DFT results

RuCo3Si4 [R3], -1% biaxial strain in the (0001) plane by GGA-PBEsol -> near-Fermi-level density of states (DOS, window half-width ≈ 0.2 eV) 0.571 states/eV per atom, spin polarisation near the Fermi level -39.28 %, largest on-site spin moment 0.274 Bohr magnetons
monoclinic HfTi₃Si₂Ge₂ [Pm, monoclinic] by RPBE -> near-Fermi-level density of states (DOS, window half-width ≈ 0.2 eV) 0.310 states/eV per atom
hexagonal CrP [P6₃/mmc, hexagonal] by r²SCAN (remark: doubtful: a missing or small moment may come from starting with too little spin, or none) -> near-Fermi-level density of states (DOS, window half-width ≈ 0.2 eV) 0.549 states/eV per atom, mean carrier speed at the Fermi energy 3.754 10⁵ m/s
Mg2CeLa [Fm-3m] by GGA-PBEsol (remark: doubtful) -> near-Fermi-level density of states (DOS, window half-width ≈ 0.2 eV) 2.603 states/eV per atom, spin polarisation near the Fermi level 58.41 %
CaCu5-type LaCo₅, -1% uniaxial strain along [1-100] by GGA-PBEsol -> near-Fermi-level density of states (DOS, window half-width ≈ 0.2 eV) 1.558 states/eV per atom, spin polarisation near the Fermi level -79.20 %, largest on-site spin moment 1.488 Bohr magnetons, energy relative to the unstrained structure 0.393 meV per atom, axial stress under uniaxial loading (tensile positive) -0.996 GPa; vs observed: unstrained LaCo5 (P6/mmm): ordered moment = 1.6 μB (for Co, 293 K, time-of-flight neutron powder diffraction)
tetragonal Ce₂BiO₂ [I4/mmm, tetragonal], +3% biaxial strain in the (100) plane by SCAN (remark: doubtful: the average over energy may be far from the value at the Fermi level itself, and can even change the other way) -> near-Fermi-level density of states (DOS, window half-width ≈ 0.2 eV) 0.925 states/eV per atom
orthorhombic W₅Mo [Cmmm, orthorhombic], -3% uniaxial strain along [100], other dimensions held by GGA-PBE (remark: doubtful: the k-mesh, or the interpolation on it, may be too coarse) -> near-Fermi-level density of states (DOS, window half-width ≈ 0.2 eV) 0.510 states/eV per atom
rhombohedral Pb₂CGe [R3m, rhombohedral], on the lattice of Sn2CGe by WC -> near-Fermi-level density of states (DOS, window half-width ≈ 0.2 eV) 0.205 states/eV per atom, mean carrier speed at the Fermi energy 5.625 10⁵ m/s